First-principles data

According to PBEsol, Mn2YbGe2 (I4/mmm) (+0.8% biaxial strain in the (001) plane) (remark: not the ground state; 4f moments left out) has a density of states within about 0.2 eV of the Fermi level of 0.605 states/eV per atom, a spin polarisation near the Fermi level of -26.96 %, a largest spin moment on one atom of 2.111 μB, an energy relative to the unstrained cell of 0.889 meV/atom and a mean in-plane stress, positive in tension of 1.299 GPa. In experiments on Mn2YbGe2 (I4/mmm), the ordered moment is 3.03 μB (for Mn, at 10 K, by neutron diffraction, on a powder).
According to vdW-DF2, HfW2O8 (P-3m1) has an elastic constant C13 of 22.98 GPa, an elastic constant C33 of 20.10 GPa, an elastic constant C44 of 12.59 GPa and a Poisson's ratio (Hill average) of 0.298.